With r2SCAN, we obtain for HfSiO4 (I41/amd) (temperature: 300) a lattice thermal conductivity in its best direction at 300 K by the Boltzmann equation in r2SCAN of 22.22 W/(m K), a mean lattice thermal conductivity with one isotope of each element at 300 K by the Boltzmann equation in r2SCAN of 20.42 W/(m K), a share of the heat-carrying phonons' scattering that is by four-phonon collisions at 300 K by the Boltzmann equation in r2SCAN of 3.2 %, a free path beyond which half of the heat is carried at 300 K by the Boltzmann equation in r2SCAN of 88.6 nm, a lattice thermal conductivity along a at 300 K by the Boltzmann equation in r2SCAN of 19.32 W/(m K) and a lattice thermal conductivity along b at 300 K by the Boltzmann equation in r2SCAN of 19.32 W/(m K). As measured, HfSiO4 (I41/amd) has a thermal conductivity of 11 W/(m K) (polycrystal, 295 K). With r2SCAN, we obtain for In9Er7O24 (R-3, #148) a density of 7.87 g/cm³ and an energy above competing phases of 29 meV/atom. With r2SCAN, we obtain for the (11-20) surface of Li6Pd5As (P-62m) a surface energy of 0.9 J/m2. Calculations on the (011) facet of Al2Zr2GeO12B2 (C2, #5) with r2SCAN yield a surface energy of 1.4 J/m2. Calculations on Zn2Pt4Ca2Sr3P6 (P-3m1, #164) with r2SCAN yield a bulk modulus of 91 GPa. With G₀W₀@r2SCAN, we obtain for CdBiBa2O6 (Fm-3m, #225) a narrowing of the bands at the Fermi level by G0W0 from r2SCAN of -4 %, an occupied bandwidth by G0W0 from r2SCAN of 7.37 eV and a quasiparticle weight Z at the Fermi level by G0W0 from r2SCAN of 0.54. With a learned potential, on a structure that the potential relaxed and DFT didn't, we obtain for Sc3Se3S (I4_132, #214) a volume by a learned potential, on a structure that it relaxed and DFT didn't of 21.43 Å³ per atom, a formation energy by a learned potential, on a structure that it relaxed and DFT didn't of -1.978 eV per atom and an energy above rivals by a learned potential, on a structure that it relaxed and DFT didn't of 29 meV per atom. With r2SCAN+rVV10, we obtain for Ta4GeTe (P4/nmm, #129) a density of 13.00 g/cm³, an energy above competing phases of 289 meV/atom, a cohesive energy of 6.65 eV/atom and a states at Fermi level of 0.59 per eV per atom. With r2SCAN, we obtain for PdTlTe (Pnma, #62) a formation energy of -0.3 eV/atom. Calculations on Ni7CoSi8 (P-1, #2) with r2SCAN yield a shear modulus of 93 GPa and a Young's modulus of 238 GPa. Calculations on BeSc2Si3 (P6/mmm, #191) with r2SCAN yield a volume of 16 Å³/atom. With r2SCAN, we obtain for L10 NiFe (P4/mmm, #123) a volume of 11 Å³/atom. Measurements on it find a volume of 11.49 Å³/atom (diffraction). With r2SCAN+rVV10, we obtain for In2Zn4As3I5 (Pmm2, #25) a magnetic moment of 0.0 μB/atom. With HSE06, we obtain for ordered Ga1.5Al1.5O4 (P-1, #2) a lattice thermal conductivity in its best direction at 300 K by the Boltzmann equation in HSE06 of 21.68 W/(m K). Calculations on Bi2SnNa3 (Imma, #74) with r2SCAN+rVV10 yield a volume of 27 Å³/atom. Calculations on the (01-11) facet of LaBa2As2Cl (P-3m1, #164) with PBEsol yield a surface energy of 0.5 J/m2. With HSE06, we obtain for TaKO3 (Pm-3m, #221) a volume of 13 Å³/atom. In the lab, it shows a volume of 12.69 Å³/atom (298 K, diffraction). Calculations on Cu2Mg2Ca3Sb4 (P-3m1, #164) (gap: own, wavelength: 589, thickness: 500) with r2SCAN with spin-orbit coupling yield a calculated excess of the least direct gap over the band gap with spin-orbit coupling of 0.78 eV, a calculated height of the onset of absorption above the band gap with spin-orbit coupling of 1.09 eV, a refractive index at 589 nm with spin-orbit coupling of 4.84 and a birefringence at 589 nm with spin-orbit coupling of 0.208. With r2SCAN, we obtain for rutile TaO2 (P42/mnm) a least plasma energy over polarisations of 2.97 eV, a ratio of the second-greatest to the greatest of the three principal plasma energies of 0.40, a share of sunlight that a flat surface absorbs of 53 % and a transmittance of daylight through a film 20 nm thick of 77 %. With r2SCAN, we obtain for Mg8AgLu2LiS12 (F222, #22) (temperature: 300) a lattice thermal conductivity in its best direction at 300 K by the Boltzmann equation in r2SCAN of 2.16 W/(m K), a mean lattice thermal conductivity with one isotope of each element at 300 K by the Boltzmann equation in r2SCAN of 1.71 W/(m K), a share of the heat-carrying phonons' scattering that is by four-phonon collisions at 300 K by the Boltzmann equation in r2SCAN of 18.0 %, a free path beyond which half of the heat is carried at 300 K by the Boltzmann equation in r2SCAN of 22.6 nm, a lattice thermal conductivity along a at 300 K by the Boltzmann equation in r2SCAN of 1.57 W/(m K) and a lattice thermal conductivity along b at 300 K by the Boltzmann equation in r2SCAN of 2.16 W/(m K). With PBEsol, we obtain for CaNaN4 (P4/mmm, #123) a bulk modulus of 56 GPa. Calculations on MoMnO4 (I4_1/a, #88) with a learned potential, harmonic, on a structure that the potential relaxed and DFT didn't yield a lowest optical phonon at Γ (negative if imaginary) by a learned potential of 118 cm⁻¹, a highest phonon at Γ without the LO shift by a learned potential of 870 cm⁻¹, a lowest phonon among the waves that double the cell (negative if imaginary) by a learned potential of 46 cm⁻¹, a most imaginary phonon (negative, or 0 if there is none) by a learned potential of 0 cm⁻¹, a top of the phonon spectrum by a learned potential of 902 cm⁻¹ and a mean phonon frequency by a learned potential of 362 cm⁻¹. Measurements on MoMnO4 (C2/m) find a highest zone-centre phonon of 944 cm⁻¹ (powder, Raman spectroscopy). With r2SCAN+rVV10, we obtain for CoAsTe (Pbca, #61) a formation energy of -0.3 eV/atom. Calculations on ordered Rb0.75Li0.25Br (Pmmn, #59) with the Bethe-Salpeter equation for an X-ray absorption spectrum (on r2SCAN's bands) yield a cross-section at the first peak of the Li K edge by the Bethe-Salpeter equation of 13.8 Mb. Calculations on Be7C2N2 (Fd-3m, #227) with HSE06 yield a magnetic moment of 0.0 μB/atom. With HSE06, we obtain for ordered W0.5Mo0.5O2 (P-1, #2) a calculated band gap of 1.0 eV. Calculations on ordered Hf0.75Ti0.25 (P-6m2, #187) with r2SCAN yield a formation energy of 0.0 eV/atom. Calculations on TiCu2Gd2Sm2O10 (P2_1/c, #14) with HSE06, on the structure from r2SCAN+U, of the electrons alone, at long wavelengths yield a refractive index of 2.179 and a birefringence of 0.131. Calculations on SnOs4Pa2Li (P4/mmm, #123) with r2SCAN yield a density of 15.53 g/cm³, an energy above competing phases of 349 meV/atom, a cohesive energy of 6.26 eV/atom and a states at Fermi level of 0.508 per eV per atom. With r2SCAN, we obtain for the (11-2) facet of Sn2La5O12 (C2/m, #12) a surface energy of 0.7 J/m2. Calculations on YSc2Rh4Al (P4/mmm) (spin-orbit: if heavy) with r2SCAN with the coupling to phonons yield a Sommerfeld coefficient γ in r2SCAN, with any correction for spin-orbit coupling of 6.09 mJ/(mol K²). With anisotropic Eliashberg theory in r2SCAN, we obtain for Zr3Nb4Zn2 (I4/mmm) (spin-orbit: if heavy) a superconducting temperature by anisotropic Eliashberg theory in r2SCAN, with any correction for spin-orbit coupling of 8.5 K.